Calculated properties

SrCoSi (space group P4/nmm, no. 129) by SevenNet-0 (machine-learned potential) (remark: doubtful: it relaxed to a cell whose proportions differ from the given one's by over 8%) -> heat of formation -0.47 eV atom⁻¹
Pt6Ni5P (space group Immm, no. 71) by MACE-MPA-0 (machine-learned potential) -> heat of formation -0.11 eV atom⁻¹
rock-salt InAs (space group Fm-3m) by PET-MAD-S 1.6 (machine-learned potential) -> cell volume per atom 23.0 Å^3/atom; vs experimental value: InAs (F-43m): volume 27.79 Å³/atom (diffraction)
Sc4ZnC2Bi (space group P-6m2, no. 187) by PBEsol -> stiffness matrix element C33 128.4 GPa, stiffness matrix element C44 28.58 GPa, Poisson's ratio νH in the Hill approximation 0.285, polycrystalline longitudinal sound velocity 5.082 km/s, transverse wave speed cT in a polycrystalline solid 2.785 km/s, elastic Debye temperature θD 355.6 K
In3Al2Sb5 (100) surface (space group I-4m2, no. 119), slab thickness = 4.5 Å by HSE12s -> calculated lowest direct band-gap energy E_dir 1.526 eV
RhPt2Ge4 (space group C2/m), (010) surface, 5.0 Å film by PBEsol -> average DOS within approximately ±0.2 eV of the Fermi level 0.525 states/eV per atom
Cd5S3SeTe (100) surface (space group Imm2, no. 44), slab thickness = 8.5 Å by r2SCAN -> surface formation energy 0.36 J m⁻²
Co4ZnAl5 (space group P4/mmm, no. 123) by r2SCAN -> average DOS within approximately ±0.2 eV of the Fermi level 0.463 states/eV per atom
LaIrSbO6 (11-20) surface (space group P312, no. 149), slab thickness = 10.6 Å by PBEsol -> average DOS within approximately ±0.2 eV of the Fermi level 0.379 states/eV per atom, near-EF spin polarization -61.10 %, largest on-site spin moment 0.513 Bohr magnetons
CaSc4Zn5 (space group P4/mmm), (110) surface, 7.1 Å film by PET-OMAD-S (machine-learned potential) -> surface formation energy 1.13 J m⁻²
InGaSSe (space group Pmn21) by PBEsol -> cell volume per atom 22.7 Å^3/atom
NiCu6 (001) surface (space group C2/m, no. 12), slab thickness = 22.5 Å by PBEsol -> surface formation energy 1.93 J m⁻²
Cd3Hg4ZnS8 (space group Pm, no. 6), V_{S}^{0} defect (site 4 of 8), 32 atoms per supercell by r2SCAN -> mean outward relaxation of the nearest neighbours around the defect -0.160 angstrom, maximum host-atom displacement 1.734 angstrom
Na2LiIrCl6 (space group R3, no. 146), Cd_{Na} defect (site 1 of 2), 1/8 substitution by PBEsol -> net μ_spin per cell 1 Bohr magnetons, largest on-site spin moment 0.253 Bohr magnetons
lutetium disilicate (Lu2Si2O7) (space group C2/m, no. 12), La_{Lu} defect, 1/6 substitution by PBEsol -> energy of substitution 0.16 eV
dinickel orthosilicate spinel by r2SCAN -> largest on-site spin moment 1.683 Bohr magnetons; vs experimental value: Ni2SiO4 (Pnma): ordered moment 2.03 μB (for Ni, 2 K, neutron powder diffraction)
Sc3Ru2In3 (space group P31m, no. 157) by r2SCAN -> lattice parameter along the a axis 7.450 angstrom, c-axis length 3.278 angstrom
hafnium(IV) oxide (HfO2) (space group P42/nmc, no. 137), (101) face, slab thickness = 11.7 Å by LDA -> electron affinity (EA) 3.02 eV; vs experimental value: HfO2 (phase not stated): electron affinity 2.7 eV
InGaTe (11-20) surface (space group P3m1, no. 156), slab thickness = 4.2 Å by PBEsol -> electron affinity (EA) 4.18 eV
MgZnGe3O8 (space group Cm, no. 8), Sb_{Ge} defect (site 1 of 2), Sb doping level: 8.33% by HSE06 -> calculated widest gap in the density of states around EF 3.942 eV, calculated gap between the highest occupied and lowest unoccupied levels 0.000 eV
LaTaSi3, (11-20)-oriented film, thickness ≈ 9 Å, indices referred to the ordered cell by rev-vdW-DF2 -> workfunction 4.56 eV
Au5In (space group P4/mmm, no. 123), Ag_{Au} defect (next to 9 Au and 1 In), 1/20 substitution by HSE06 -> average DOS within approximately ±0.4 eV of the Fermi level 0.275 states/eV per atom
NaMg2AlS4 (100) surface (space group I-42m, no. 121), slab thickness = 12.0 Å by OFR2 -> valence band maximum below the vacuum level 5.90 eV
ThIr2Ge2 (space group Cmme, no. 67), As_{Ge} defect (5-fold site), 1/12 substitution by PBEsol -> energy of substitution 0.02 eV